Experimentally, undoped GaSe (R3m) has a band gap of 2.1 eV (Photoluminescence). At the HSE06 hybrid DFT level, selenium-site titanium (site 1 of 2) in γ-gallium selenide (1 of 14 replaced) shows a calculated maximum gap around the Fermi energy of 1.302 eV and a calculated energy gap between occupied and unoccupied states of 1.302 eV. At the PET-OMat-S (machine-learned potential) level, Pd3PtZn2 [P4/mmm] shows a modulus of rigidity (Hill average) of 52.51 GPa, a modulus of elasticity (Hill average) of 142.0 GPa, a second-order elastic constant C<sub>11</sub> of 228.2 GPa, a second-order elastic constant C<sub>12</sub> of 105.5 GPa, a second-order elastic constant C<sub>13</sub> of 147.2 GPa and a second-order elastic constant C<sub>33</sub> of 181.0 GPa. According to DFT (PBEsol), gallium-site mercury in HfCoNiGa [No. 216] (1 of 8 replaced) has a ΔE<sub>sub</sub> of 1.24 eV. At the HSE06 hybrid DFT level, the (110) surface of CaNiIn4 [Cmcm] (12.7 Å film) shows a density of states N(E) averaged over approximately E<sub>F</sub> ± 0.2 eV of 0.375 states/eV per atom. According to r2SCAN+SOC, a (110)-oriented surface of Ta<sub>4</sub>VMo [No. 123] (9.0 Å thick) (remark: doubtful) has a density of states N(E) averaged over approximately E<sub>F</sub> ± 0.2 eV of 1.055 states/eV per atom. According to r2SCAN+D4, a neutral Sb vacancy (site 1 of 4) in a sheet of Sb4Se3Te3 (20-atom cell, from the pure elements) (remark: doubtful: it includes the strain energy of another functional's geometry) has a formation energy of 1.96 eV. According to r2SCAN meta-GGA, silicon-site bromine in SrSi2-type barium disilicide (1 of 16 replaced) has a cell parameter a of 6.844 Å, an average bond length at the dopant site (3 nearest neighbors) of 3.087 Å and a lattice volume change on a per-atom basis of 4.585 %. According to DFT-LDA, ordered AlP<sub>0.875</sub>As<sub>0.125</sub> [No. 6] has a calculated maximum gap around the Fermi energy of 1.363 eV and a calculated energy gap between occupied and unoccupied states of 1.363 eV. At the r2SCAN meta-GGA level, the (110) surface of PbSnO3 [C2/m] (12.7 Å film) shows an average nearest-neighbour interatomic distance of 2.073 Å, a z<sub>max</sub> − z<sub>min</sub> of the slab's atomic positions of 12.58 Å and a minimum nearest-neighbour distance of 1.913 Å. At the BEEF-vdW level, Rh<sub>2</sub>Ni<sub>2</sub>Cu<sub>3</sub> [No. 12] shows a net spin moment of 0.35 Bohr magnetons per atom. According to r2SCAN+D3(BJ), TiNbSi [P-62m] has a ΔE<sub>f</sub> of -0.76 eV/atom. According to PBEsol+DMFT, a (10-10)-oriented surface of NbCrSi [No. 189] (11.4 Å thick) has a largest paramagnetic-state d-shell local moment at long times of 1.970 Bohr magnetons and a maximum short-time (τ = 0) d-shell moment of 2.748 Bohr magnetons.